Computed values

Formula; Symmetry; Case; observed; Method; Calculated E_g [eV]
trigonal copper gallium oxide (CuGaO2); P3m1, no. 156; under an applied pressure of 4 GPa; CuGaO2 (delafossite) at ambient pressure: optical gap 3.6 eV (direct absorption edge); r²SCAN; 0.0
As3In2GaSe6Te3; -; sheet; -; PBE; 0.6
rhombohedral MoSTe; R3m, no. 160; (0001) biaxial strain, ε = -1.6%; -; r²SCAN; 0.6
hexagonal MoReS2Se2; P-6m2, no. 187; (0001) biaxial strain, ε = +1%; -; LDA; 0.0
tetragonal BaTiO3; P4mm; +0.5% uniaxial strain along [001]; unstrained BaTiO3 (P4mm): band gap 3.1 eV (powder, diffuse reflectance); vdW-DF-cx; 1.8
tetragonal hafnium oxide (HfO2); P4_2/nmc, no. 137; (001) biaxial strain, ε = -1%; HfO2 (phase not stated): band gap 6.0 eV (gate oxide); PW91; 4.8
CaCo2O4; Fd-3m; -; -; r²SCAN; 1.7
orthorhombic iron carbide (Fe3C2); Pnma, no. 62; -; -; LDA; 0.0
CsRbPdIBr5; Imm2; -; -; LDA; 0.2
scheelite SrWO4; I41/a; -; -; HSE06@PBE; 6.3
monoclinic titanium tin nitride (Ti5SnN6); C2/m, no. 12; (001) biaxial strain, ε = +1.5%; -; PBE; 0.0
rhombohedral lead bismuth tin oxide (PbBi2SnO6); R3, no. 146; -; -; HSE06; 3.2